First-principles data

Crystal  Symmetry  Method  Volume [Å³ per atom]  observed
TaFeSi  Pnma, no. 62  r2SCAN meta-GGA  13.6  -
Fr₃YS₃  C2/m, no. 12  r2SCAN+rVV10  41.2  -
K2ReI2Cl4  I4/mmm  r2SCAN+rVV10  30.6  -
Cu₅ZnO₈  F4̄3m, no. 216  r2SCAN meta-GGA  10.0  -
Ir₂AuZn₄  Cmmm, no. 65  r2SCAN meta-GGA  15.3  -
TiWMn  Cmcm, no. 63  r2SCAN meta-GGA  14.0  -
C₁₀H₈O₄  P1̄, no. 2  r2SCAN+rVV10  8.7  volume = 9.21 Å³/atom (298 K, diffraction)
Ba4P  Cm  r2SCAN+rVV10  48.8  -
BaSrNCl  R3̄m, no. 166  r2SCAN+rVV10  24.9  -
Cs₂RbWF₆  Fm3̄m, no. 225  r2SCAN+U  21.0  -
Ba₂Rh₃  P3̄m1, no. 164  r2SCAN+rVV10  31.2  -
RuAs₄  P2₁/c, no. 14  r2SCAN meta-GGA  18.9  -
YNi₃Si₂  P6₃/mmc, no. 194  r2SCAN meta-GGA  14.2  -
C₁₂H₁₀Br₂N₂Zn  P1̄, no. 2  r2SCAN+rVV10  11.7  -
MgZnMnF₆  P3̄1c, no. 163  r2SCAN+U  11.7  -
Mn₂RhCu  Pmm2, no. 25  r2SCAN meta-GGA  13.5  -